| crystal | symmetry | system | measured | functional | remark | result |
|---|---|---|---|---|---|---|
| AgCsO4Os | I-4 | - | - | DFT (r2SCAN) | doubtful | average electronic part of the relative permittivity 3.514; polarization-averaged long-wavelength refractive index 1.875 |
| La3Zr2N4 | P-3m1 | - | - | DFT-LDA | - | DOS within ~0.2 eV of EF 0.433 states/eV per atom |
| Ca2ZnNiRu | Cm | - | - | hybrid DFT (HSE06) | - | computed band gap 0.0 eV |
| Al4AsInSb4 | R3m | under uniaxial strain of -1.5% in the [11-20] direction | - | HSE03 | - | computed band gap 0.3 eV |
| BaFe2O6Sr | Fm-3m | - | - | PBEsol+SOC | - | magnetization M 0.7 μB/atom |
| Ag2Se4SiZn | Pmn2_1 | - | - | PET-OMat-S+D3(BJ) (machine-learned potential) | - | Debye characteristic temperature from elastic data 202.9 K |
| TiNbN2 | I41/amd | - | - | MS1 | - | average volume per atom 10 Å3/atom |
| zircon-type yttrium orthovanadate | - | under uniaxial strain of +1% in the [001] direction | YVO4 (I41/amd): thermal conductivity 9.5 W/(m K) (single crystal, along c, undoped, approximate literature average); unstrained YVO4 (I41/amd): thermal conductivity 8.9 W/(m K) (in the basal plane, 295 K, quasi-one-dimensional flash method) | PET-OMAD-S (machine-learned potential) | - | orientation-averaged phonon thermal conductivity at 300 K 6.735 W/mK; lattice thermal conductivity perpendicular to the c axis at 300 K 5.599 W/mK; lattice thermal conductivity κL along c at 300 K 9.006 W/mK; isotopically pure lattice thermal conductivity κ_pure at 300 K, averaged over x, y and z 6.745 W/mK |
| Al2B4Cr3Mn | Cm | - | - | DFT (PBEsol) | - | ΔEf -0.5 eV atom⁻¹ |
| RuY2Zn2 | I4/mmm | - | - | DFT (PBEsol) | doubtful | DOS within ~0.2 eV of EF 0.388 states/eV per atom |
| ScGaAl2N4 | P-42m | - | - | PET-MAD-S 1.6 (machine-learned potential) | - | average volume per atom 12 Å3/atom |
| Ni6Rh3Sc2Y | C2/m | - | - | GAM | - | DOS within ~0.4 eV of EF 1.099 states/eV per atom; spin polarisation near the Fermi level -47.12 %; largest atomic spin magnetic moment 0.510 μ_B; E_mix (ref. ScRhNi2 and YRhNi2, both P4/mmm) 7.796 meV atom⁻¹ |